Calculated properties

| Compound | Symmetry | System | experimental value | Method | Volume [Å³/atom] |
|---|---|---|---|---|---|
| Sn3Si | P3m1 | - | - | GGA-PBE | 32.0 |
| CdHgS2 | R3m | - | - | PBE+D3(BJ) | 25.7 |
| W3AgS3 | P63/m | - | - | GFN1-xTB (tight binding) | 16.9 |
| hexagonal antiperovskite SbBa3N | P63/mmc | - | - | optB88-vdW | 33.3 |
| CdZn3S3Se | R3m | +3% (0001) biaxial strain | - | Stillinger-Weber (force field) | 22.7 |
| SrO2 | Cmcm | - | SrO2 (I4/mmm): volume = 13.76 Å³/atom (diffraction) | revPBE | 18.0 |
| Cd3ZnSe4 | P3m1 | - | - | PET-OMAD-S+D3(BJ) (machine-learned potential) | 25.8 |
| NaPt3Al | P6/mmm | - | - | GGA-PBE | 17.5 |